Calculations on thorium nitride bromide (ThNBr) [P4/nmm] with r²SCAN+rVV10 (remark: or more) yield a mh* along the heaviest direction of 50 m0.
Calculations on Pt6HgIn5 [P-62m] with r²SCAN+rVV10 yield a largest principal plasma frequency of 6.53 eV and a range of the plasma energy ħω_p over all directions (highest minus lowest) of 0.82 eV.
Calculations on Li2GaAlO4 [Pc] with r²SCAN+rVV10 yield a magnetic moment of 0.00 μB per atom.
With r²SCAN+rVV10, we obtain for niobium hemicarbide (Nb2C) [P-3m1] a density ρ of 7.80 g cm⁻³, a decomposition energy (negative if stable) of 11 meV per atom, a cohesive energy (E_coh) of 7.68 eV per atom and a D(EF) of 0.28 per eV per atom. When it is measured, the density is 7.85 g/cm³ (Mo2C type, x-ray). When Nb2C (hexagonal, P63/mmc) is measured, the cohesive energy is 8.1 eV per atom (atomization energy from thermochemical data at 298 K).
With r2SCAN meta-GGA, we obtain for SrPd9SbP4 [P63mc] an atomic volume of 17.8 Å³/atom.
With r2SCAN meta-GGA, we obtain for YZrTaO6 [Cc] a smallest principal value of the conduction-band effective mass tensor of 1.09 m0, a maximum directional electron effective mass of 2.57 m0, a m*_DOS,e of 1.79 m0, an interband spacing to the next-higher band at the electron band edge of 0.36 eV, a smallest splitting between the lowest and next conduction bands near the conduction band minimum of 0.25 eV and an energy separation between the CBM and the opposite-spin conduction band edge of 0.00 eV.
Calculations on Mg2ZnAsP [P2/m] with r2SCAN meta-GGA yield a magnetic moment of 0.00 μB per atom.
With DFT (PBEsol), we obtain for Tb3InN [Pm-3m] a ρ(300 K) for 8 nm × 8 nm wire of 47.2 μΩ·cm.
Calculations on Mg2BeAsN [P4/mmm] with r2SCAN meta-GGA yield a density ρ of 3.73 g cm⁻³ and a D(EF) of 0.01 per eV per atom.
With r2SCAN meta-GGA, we obtain for AcNi4Ge [P-6m2] a ΔHf of -0.31 eV per atom.
Calculations on Cd3S2Br2 [R-3m] with HSE06+D3 yield a computed bandgap energy of 2.23 eV.
Calculations on YH3 [Pm-3n] with r2SCAN meta-GGA yield an atomic volume of 8.8 Å³/atom. When YH3 (P-3c1) is measured, the volume is 9.57 Å³/atom (diffraction).
With anisotropic Eliashberg theory in PBEsol, we obtain for KSrHg2 [P4/mmm] a Tc obtained by solving the anisotropic Eliashberg equations of 1.8 K.
With the Bethe-Salpeter equation (on r²SCAN's bands), we obtain for CsSn2F5 [Imm2] a BSE binding energy of the lowest singlet exciton of 0.882 eV, a first bright exciton energy above S1 of 0.000 meV, a total oscillator strength f_tot of the first bright exciton of 2.86 per nm³, an oscillator strength f of the lowest-energy bright exciton, maximized over light polarization of 8.6 per nm³ and an exciton singlet–triplet splitting of 1196.9 meV.
Calculations on Y2Ru2I [P63/mmc] with r²SCAN+rVV10 yield a largest principal plasma frequency of 2.63 eV and an intermediate plasma frequency ωp normalized to the smallest ωp of 4.5.
With Boltzmann equation in PET-MAD, on a structure that the potential relaxed and DFT didn't, we obtain for Na2SrCdSb2 [Pmc21] (temperature: 300) a MLIP-BTE ⟨κ_lat⟩ at 300 K of 0.65 W/mK, a largest principal value of the lattice thermal conductivity tensor at 300 K (machine learning interatomic potential, phonon BTE) of 0.84 W/mK, a lowest directional lattice thermal conductivity at 300 K from the Boltzmann transport equation with a machine-learning interatomic potential of 0.44 W/mK, an anisotropy factor κ_lat(max)/κ_lat(min) at T = 300 K from the BTE with MLIP force constants of 1.91, an average lattice thermal conductivity without isotope scattering at 300 K from the Boltzmann transport equation with a machine-learned interatomic potential of 0.65 W/mK and a phonon ⟨Γ/ω⟩ at 300 K (MLIP, BTE) of 3.8 %.
Calculations on KTlCl [Cmcm] with r²SCAN+rVV10 yield a ΔHf of -1.43 eV per atom.
Calculations on KTiSbO5 [Cc] with r2SCAN meta-GGA yield a density ρ of 4.17 g cm⁻³ and a cohesive energy (E_coh) of 5.00 eV per atom.
Calculations on Hg4TaCl6 [Ama2] with r²SCAN+rVV10 yield an atomic volume of 26.3 Å³/atom.
With r2SCAN meta-GGA, we obtain for gamma-Na2BeF4 [Pnma] a computed bandgap energy of 7.72 eV.
Calculations on thallous borohydride (TlBH4) [P42/nmc] with a learned potential, harmonic, on a structure that the potential relaxed and DFT didn't yield a minimum optical mode frequency at Γ from a machine-learning force field (MLFF, imaginary modes negative) of 30 cm-1, a highest Γ-point phonon frequency without LO-TO splitting (machine-learning potential) of 2324 cm-1, a minimum phonon frequency over cell-doubling q-points with a machine-learned interatomic potential (negative values denote imaginary frequencies) of 20 cm-1, a MLIP minimum phonon frequency ω_min (negative if imaginary, otherwise 0) of 0 cm-1, a maximum phonon frequency (machine-learning potential) of 2362 cm-1 and an average vibrational frequency calculated with a machine-learned force field of 968 cm-1.
Calculations on Hg8Sb3O4F15 [P-1] (gap: G0W0, wavelength: 589, thickness: 500) with r²SCAN with independent particles and G0W0's gap, at 589 nm yield a sub-direct-gap refractive index n(589 nm) of 1.86 and a birefringence at 589 nm (if below the direct band gap) of 0.278.
With r2SCAN meta-GGA, we obtain for MgPdAl [Cmcm] a density ρ of 5.09 g cm⁻³, a decomposition energy (negative if stable) of 40 meV per atom, a cohesive energy (E_coh) of 3.76 eV per atom and a D(EF) of 0.30 per eV per atom.
With HSE06 hybrid DFT, we obtain for Tl4OF2 [C2/m] a computed smallest direct band-gap energy Eg,dir of 1.79 eV.